{"formula": "stannite-type copper cobalt tin sulfide", "case": "neutral antisite Co on the Cu sublattice (Co_Cu), 32-atom simulation cell, with respect to the elemental phases", "xc": "LDA", "remark": "doubtful: it includes the strain energy of another functional's geometry", "energy of formation [eV]": 0.02}
{"formula": "Cu3AgBr4", "sg": "P-43m", "xc": "PBEsol", "remark": "doubtful", "polycrystalline shear wave velocity [km/s]": 1.247, "elastic-constant Debye temperature TD [K]": 147.3}
{"formula": "hafnium silicon telluride", "case": "Br substitutional on Te (Br_Te) in a sheet, biaxial ε∥ = +0.5%, doping level 1 in 8", "xc": "rev-vdW-DF2", "remark": "doubtful: it includes the strain energy of another functional's geometry", "substitutional energy [eV]": -0.72}
{"formula": "rutile germanium dioxide", "case": "(001) surface plane, 5.8 Å thick film", "xc": "PBEsol", "γ_surf [J/m²]": 1.48}
{"formula": "Ga6PAs5", "sg": "P3m1", "case": "neutral vacancy on the As sublattice (V_As) (site 5 of 5), 36-atom simulation cell, with respect to the elemental phases", "xc": "SevenNet-l3i5+D3(BJ) (machine-learned potential)", "energy of formation [eV]": 2.60}
{"formula": "ordered PbMo0.5W0.5O4", "sg": "I-4", "xc": "PBE", "hole eff. mass (directional harmonic avg.) [m0]": 1.628, "VRH shear modulus G [GPa]": 23.84, "Hill Young's modulus EH [GPa]": 63.91, "highest Gamma-point phonon wavenumber of the calculated cell [cm-1]": 891.2, "Poisson's ratio (Voigt–Reuss–Hill average)": 0.340, "isotropic aggregate VP [km/s]": 3.677}
{"formula": "Bi7AsSe4", "sg": "P3m1", "xc": "PBEsol", "remark": "doubtful", "electronic DOS in a window of about ±0.4 eV centered on the Fermi energy [states/eV per atom]": 0.447}
{"formula": "ordered K0.5Li0.5TaO3", "sg": "R3", "case": "neutral K self-interstitial (K_i), 30-atom host supercell", "xc": "PBEsol", "maximum host-atom displacement [angstrom]": 3.784}
{"formula": "TaCu", "sg": "R-3m", "case": "(11-20) surface plane, 9.8 Å thick film", "xc": "WC", "electronic DOS in a window of about ±0.2 eV centered on the Fermi energy [states/eV per atom]": 0.788}
{"formula": "B2 ScCd", "case": "(110) surface plane, 14.8 Å thick film", "xc": "WC", "calculated bandgap [eV]": 0.00}
{"formula": "ordered In0.5Ga0.5Te", "sg": "P-6m2", "case": "neutral vacancy on the In sublattice (V_In), 32-atom simulation cell, with respect to the elemental phases", "xc": "PBE+D3(BJ)", "remark": "doubtful", "energy of formation [eV]": 1.68}
{"formula": "Ga2SbBi", "sg": "I-42d", "xc": "r²SCAN", "calculated bandgap [eV]": 0.00}
{"formula": "ordered Zr0.25Ti0.75MoSi2", "sg": "C2", "case": "neutral C in an interstitial position (C_i), 32-atom simulation cell, with respect to the elemental phases", "xc": "PBEsol", "energy of formation [eV]": 0.98}
{"formula": "NbP", "sg": "P-6m2", "case": "(11-20) surface, 9.9 Å film", "xc": "PBEsol", "work function Φ [eV]": 4.09}
{"formula": "indium monoselenide", "sg": "R3m", "case": "2D form, 1-layer slab", "xc": "PBE+D3(BJ)", "valence band maximum below the vacuum level [eV]": 6.00}
{"formula": "Rb2PdC2", "sg": "P-3m1", "case": "(11-20) surface plane, 10.7 Å thick film", "xc": "HSE06@PBE", "EA [eV]": 1.18}
{"formula": "cobalt", "sg": "I4/mmm", "case": "neutral H in an interstitial position (H_i), +2.4% biaxial strain in the (001) plane, 27-atom supercell", "xc": "PBE", "electronic DOS in a window of about ±0.4 eV centered on the Fermi energy [states/eV per atom]": 1.116, "degree of spin polarisation around EF [%]": -71.80, "net μ_spin per cell [μ_B]": 44.94, "largest local magnetic moment (spin contribution) [μ_B]": 1.663}
{"formula": "Ga6TeSe5", "sg": "Cm", "case": "sheet, 2 layers", "xc": "r²SCAN+D3(BJ)", "average nearest-neighbour interatomic distance [angstrom]": 2.458, "out-of-plane distance between the outermost atoms [angstrom]": 13.12, "average interlayer distance d [angstrom]": 8.153}
{"formula": "IrPtGe2", "sg": "Pmn2_1", "xc": "r²SCAN", "cell volume per atom [Å3/atom]": 15.9}
{"formula": "rock-salt lanthanum phosphide", "sg": "Fm-3m", "case": "Ca substitutional on La (Ca_La), on 1 of 16 sublattice sites", "xc": "PBEsol", "lattice parameter a [angstrom]": 5.971, "average distance from the dopant site to its 6 nearest neighbors [angstrom]": 3.004, "relative variation of the volume per atom [%]": -0.366}
{"formula": "titanium monosilicide", "case": "slab cut parallel to the (010) plane, ~8 Å thick, outermost Ti replaced by Hf", "xc": "AM05", "electronic DOS in a window of about ±0.2 eV centered on the Fermi energy [states/eV per atom]": 0.731}
{"formula": "Ga8P3As3Sb2", "sg": "Pm", "case": "neutral Ga vacancy (site 6 of 8), 32-atom cell, from the pure elements", "xc": "SevenNet-0+D3(BJ) (machine-learned potential)", "energy of formation [eV]": 1.64}
{"formula": "BeCdHgSe3", "sg": "P3m1", "xc": "r²SCAN", "calculated direct band gap [eV]": 0.647}
{"formula": "ordered Ga0.5Al0.5P", "sg": "R3m", "case": "(11-20) surface plane, 7.8 Å thick film", "xc": "PBE", "valence band maximum below the vacuum level [eV]": 5.58}
{"formula": "Li2InGa2As", "sg": "P3m1", "case": "Si substitutional on Ga (Si_Ga) (next to 1 As, 3 In and 3 Li), on 1 of 12 sublattice sites", "xc": "PET-MAD-S 1.6 (machine-learned potential)", "substitutional energy [eV]": 0.59}
{"formula": "TiSnS3Se", "sg": "P3m1", "case": "Bi substituting for Sn, 1 in 4", "xc": "PBE+D3(BJ)", "remark": "doubtful: the moment doesn't fit the electron count, so bands are partly filled on this k-mesh", "net μ_spin per cell [μ_B]": 0.555, "largest local magnetic moment (spin contribution) [μ_B]": 0.058}
{"formula": "TiNiCu", "sg": "I4mm", "case": "(110) surface, 8.9 Å film", "xc": "PBEsol", "electronic DOS in a window of about ±0.2 eV centered on the Fermi energy [states/eV per atom]": 0.643}
{"formula": "MgZn2O3", "sg": "Cm", "case": "neutral Mg vacancy (site 1 of 2), 24-atom cell", "xc": "LDA", "remark": "doubtful: the moment doesn't fit the electron count, so bands are partly filled on this k-mesh", "calculated max. energy gap near EF [eV]": 1.609, "calculated E_LUMO − E_HOMO [eV]": 0.000, "observed": "MgZn2O3 (alloy, P63mc): band gap = 3.99 eV (film, optical transmission)"}
{"formula": "ordered TiSi0.5Ge0.5", "sg": "C2/m", "xc": "PBE", "electronic DOS in a window of about ±0.4 eV centered on the Fermi energy [states/eV per atom]": 0.650}
{"formula": "1T-HfS2", "sg": "P-3m1", "case": "sheet, 4 layers", "xc": "PBE+D3(BJ)", "valence band maximum below the vacuum level [eV]": 6.31}
{"formula": "ordered AlP0.8As0.2", "sg": "R3m", "case": "neutral vacancy on the P sublattice (V_P) (site 1 of 4), 30-atom simulation cell, with respect to the elemental phases", "xc": "PET-OMat-S+D3(BJ) (machine-learned potential)", "energy of formation [eV]": 4.04}
{"formula": "ordered GaAs0.5Sb0.5", "sg": "P3m1", "case": "neutral antisite Sb on the Ga sublattice (Sb_Ga) (next to 1 As and 3 Sb), 36-atom host supercell", "xc": "PBE0", "remark": "doubtful: the k-mesh, or the interpolation on it, may be too coarse", "net μ_spin per cell [μ_B]": 2, "largest local magnetic moment (spin contribution) [μ_B]": 0.159}